CuNiAl₁₂ (R3̄, No. 148), uniaxially strained by -0.5% along [112̄0]
functional: r²SCAN
volume: 14.9 Å³/atom

W2ReSSe5 (Cm)
functional: r²SCAN+D3(BJ)
volume: 19.9 Å³/atom

C₅H₄Br₂OS₂ (C2/c, No. 15), under 3 GPa
functional: r²SCAN+D3(BJ)
volume: 12.8 Å³/atom
experiment: C5H4Br2OS2 (C2/c) at ambient pressure: volume 15.00 Å³/atom (100 K, diffraction)

BrI (Cmcm, No. 63), relaxed from Cmcm
functional: rev-vdW-DF2
remark: doubtful
volume: 36.8 Å³/atom

UMn2 (Cmcm)
functional: PBEsol
volume: 13.7 Å³/atom
experiment: UMn2 (Fd-3m): volume 15.23 Å³/atom (diffraction)

CoWP2 (P63/mmc)
functional: r²SCAN
volume: 13.1 Å³/atom

Ag₂Si₃ (P6₃/mmc, No. 194)
functional: PET-OMAD-S (machine-learned potential)
volume: 17.8 Å³/atom

SnNi3S4 (P-43m)
functional: PET-OMat-S (machine-learned potential)
volume: 17.6 Å³/atom

WCo₄Al₅ (P4/mmm, No. 123)
functional: r²SCAN
volume: 12.1 Å³/atom

Sc₄CoPd₂Zn (R3̄m, No. 166)
functional: HSE06
volume: 17.5 Å³/atom

CO2 (Pa-3), at 1 GPa
functional: rev-vdW-DF2
volume: 13.1 Å³/atom
experiment: CO2 (Pa-3) at ambient pressure: volume 14.82 Å³/atom (150 K, diffraction)

AgCu4Mg3Zn (Fmm2)
functional: PET-MAD-S 1.6 (machine-learned potential)
volume: 14.8 Å³/atom

Hf3InC (Cmcm)
functional: r²SCAN
volume: 18.3 Å³/atom

In5BN5P (Cm)
functional: PBEsol
volume: 15.1 Å³/atom

CaFeSb2 (P4/nmm), at 3 GPa
functional: MS-B86bl
volume: 22.9 Å³/atom

C₁₄H₁₂N₂O₄ (P1̄, No. 2), under 3 GPa
functional: PET-OMAD-S+D3(BJ) (machine-learned potential)
volume: 7.6 Å³/atom
experiment: C14H12N2O4 (P-1) at ambient pressure: volume 9.71 Å³/atom (173 K, diffraction)